Simulation summary

We ran r2SCAN on tetragonal NiSi5P4 [I-4] and found that its optical dielectric constant is 16.11.
When orthorhombic PtSnS [Pca21] is calculated with r2SCAN, the electron DOS mass is 0.60 m_0, the effective electron mass mn* in the direction of lowest mass is 0.19 m_0, the heaviest principal electron mass is 0.32 m_0, the splitting between the lowest and next conduction bands at the conduction band minimum is 0.64 eV, the hole density-of-states effective mass is 1.69 m_0 and the hole effective mass in the lightest direction is 0.31 m_0.
We ran r2SCAN on tetragonal Th2Ge [I4/mcm] and found that its formation energy per atom is -0.64 eV/atom.
We ran anisotropic Eliashberg theory in PBEsol on tetragonal LaNiSi [I41md] and found that its anisotropic Eliashberg Tc is 3.5 K. Measurements on it find a superconducting temperature of 1.25 K (by magnetic susceptibility, on a polycrystal).
We ran r²SCAN, for the best-conducting or the mean polarisation on cubic CaPdSn [F-43m] and found that its first plasmon energy Ep (best-conducting or mean polarisation) is 11.78 eV.
When trigonal Li2CaS2 [P-3m1] is calculated with HSE06, the computed band gap Eg is 4.37 eV.
When tetragonal Li3Pd4Pb [P4/mmm] is calculated with PBEsol, the ρ(300 K) for 8 nm × 8 nm wire is 12.7 uOhm cm.
We ran r²SCAN, for the best-conducting or the mean polarisation on monoclinic RhBi2 and found that its first plasmon energy Ep (best-conducting or mean polarisation) is 15.10 eV.
We ran r²SCAN+rVV10 on tetragonal RbTlI2 [P4/mmm] and found that its average volume per atom is 39.1 Å³ per atom.
When monoclinic Sr4NiAu [P21/c] is calculated with r2SCAN, the average volume per atom is 37.5 Å³ per atom.
We ran r2SCAN on rhombohedral Hf2GeWN6 [R3] and found that its volumetric mass density is 10.05 g/cc and its atomisation energy per atom is 6.19 eV/atom.
When cubic RhBe5 [F-43m] is calculated with isotropic Eliashberg theory in r²SCAN, the superconducting critical temperature Tc from the isotropic Eliashberg equations is 1.7 K.
We ran r²SCAN+rVV10 on cubic CdAl2Se4 [Fd-3m] and found that its effective hole mass mh* along the direction of largest mass is 0.62 m_0, its separation ΔE between the top valence band and the next lower band at the hole band edge is 0.57 eV, its smallest splitting between the lowest and next conduction bands near the conduction band minimum is 0.07 eV, its minimum VB1–VB2 splitting over states near the VBM is 0.00 eV and its averaged effective mass of the heavier carrier type (electron or hole) is 0.62 m_0.
We ran DD-r²SCANH with spin-orbit coupling on cubic ordered LiBa0.5Sr0.5F3 [Fm-3m] and found that its DD-r²SCANH direct–fundamental gap difference Eg,dir − Eg is 0.00 eV.
When D03 YMg3 is calculated with r2SCAN, the ρ(300 K) is 13.7 uOhm cm.
When LuBiTe [P4/nmm] is calculated with r²SCAN, for the best-conducting or the mean polarisation, the first plasmon energy Ep (best-conducting or mean polarisation) is 16.62 eV.